DFT results

With SCAN0, we obtain for the Bi_Se defect (site 6 of 6) in triclinic InSe3 [P1, triclinic] (2.78% Bi-doped) a calculated widest DOS gap near the Fermi level EF of 1.854 eV, a calculated highest occupied to lowest unoccupied eigenvalue gap of 1.854 eV, a total spin magnetic moment of the cell of 1 μB and a maximum spin magnetic moment on a single atom of 0.378 μB. As measured, undoped Ba3Y4O9 (R3) has a band gap of 5.59 eV (powder, diffuse reflectance). With HSE06, we obtain for Ta substituting for Y (site 4 of 4) in Ba3Y4O9 [R3] (8.33% Ta) a calculated widest DOS gap near the Fermi level EF of 3.795 eV, a calculated highest occupied to lowest unoccupied eigenvalue gap of 0.901 eV, a total spin magnetic moment of the cell of 2 μB and a maximum spin magnetic moment on a single atom of 0.065 μB. Measurements on HfPbO3 (perovskite, Pbam) find a band gap of 3.4 eV (optical measurement). With RS-DDH, we obtain for rhombohedral HfPbO3 [R3c, rhombohedral] a calculated widest DOS gap near the Fermi level EF of 4.441 eV and a calculated highest occupied to lowest unoccupied eigenvalue gap of 4.441 eV. With r2SCAN, we obtain for a neutral F interstitial in Cd3Hg2ZnTe6 [P1] (36-atom cell) a calculated widest DOS gap near the Fermi level EF of 0.751 eV and a calculated highest occupied to lowest unoccupied eigenvalue gap of 0.000 eV. In experiments on undoped TiSn2O4 (P42/mbc), the band gap is 1.5 eV (powder, surface photovoltage spectroscopy). Calculations on the Ge_O defect (next to 1 Sn and 2 Ti) in tetragonal TiSn2O4 [P4_2/mbc, tetragonal] (sublattice concentration 1/16) with HSE06 yield a calculated widest DOS gap near the Fermi level EF of 1.123 eV and a calculated highest occupied to lowest unoccupied eigenvalue gap of 1.123 eV. Calculations on monoclinic Pb7SSe4Te2 [C2/m, monoclinic] with AM05 yield a calculated widest DOS gap near the Fermi level EF of 0.481 eV and a calculated highest occupied to lowest unoccupied eigenvalue gap of 0.481 eV. Calculations on In3Ga2Al3P8 [Cm] with LDA yield a calculated widest DOS gap near the Fermi level EF of 1.216 eV and a calculated highest occupied to lowest unoccupied eigenvalue gap of 1.216 eV. Calculations on the Se_Br defect in rhombohedral RhTe6Br3 [R-3c, rhombohedral] (sublattice concentration 1/12) with PBEsol (remark: doubtful: the moment doesn't fit the electron count, so bands are partly filled on this k-mesh) yield a calculated widest DOS gap near the Fermi level EF of 0.924 eV and a calculated highest occupied to lowest unoccupied eigenvalue gap of 0.000 eV. In experiments on undoped CdSiP2 (chalcopyrite, I-42d), the band gap is 2.2 eV (0 K). With PBEsol, we obtain for the Te_P defect in chalcopyrite CdSiP2 (sublattice concentration 1/16) a calculated widest DOS gap near the Fermi level EF of 1.065 eV and a calculated highest occupied to lowest unoccupied eigenvalue gap of 0.000 eV. With HSE06, we obtain for tetragonal ZnBeSe2 [P-4m2, tetragonal] a calculated widest DOS gap near the Fermi level EF of 3.508 eV and a calculated highest occupied to lowest unoccupied eigenvalue gap of 3.508 eV. Calculations on orthorhombic CoN2O2I [Pnma, orthorhombic] with SCAN0 yield a calculated widest DOS gap near the Fermi level EF of 3.327 eV and a calculated highest occupied to lowest unoccupied eigenvalue gap of 3.327 eV. With HISS, we obtain for the Mg_Sc defect in orthorhombic AlIn2ScN4 [Amm2, orthorhombic] (sublattice concentration 1/4) a calculated widest DOS gap near the Fermi level EF of 1.586 eV, a calculated highest occupied to lowest unoccupied eigenvalue gap of 1.030 eV, a total spin magnetic moment of the cell of 1 μB and a maximum spin magnetic moment on a single atom of 0.384 μB. Calculations on the Al_Cd defect in orthorhombic Zn2Cd2SSe3 [Amm2, orthorhombic] (sublattice concentration 1/8) with HSE06 yield a calculated widest DOS gap near the Fermi level EF of 1.788 eV and a calculated highest occupied to lowest unoccupied eigenvalue gap of 0.000 eV. Calculations on monoclinic TiBa2O4 [P2_1/c, monoclinic] with DD-r2SCANH yield a calculated widest DOS gap near the Fermi level EF of 7.041 eV and a calculated highest occupied to lowest unoccupied eigenvalue gap of 7.041 eV. Calculations on the Tl_Ga defect in monoclinic AlGaInSb3 [P2, monoclinic] (sublattice concentration 1/4) with HSE06 yield a calculated widest DOS gap near the Fermi level EF of 0.724 eV and a calculated highest occupied to lowest unoccupied eigenvalue gap of 0.724 eV. With DD-PBE0, we obtain for Be substituting for Mg in Mg2Cd3Se2Te3 [I-4m2] (1 in 6) a calculated widest DOS gap near the Fermi level EF of 2.048 eV and a calculated highest occupied to lowest unoccupied eigenvalue gap of 2.048 eV.